[DFT-PBEsol] LaSb5O12 (R-3m), +1% biaxial strain in the (0001) plane: V/N = 14.3 Å^3/atom [measured: unstrained LaSb5O12 (R-3m): volume 13.96 Å³/atom (293 K, diffraction)]
[EAM (force field)] ordered W0.875Mo0.125 (C2/m): V/N = 15.9 Å^3/atom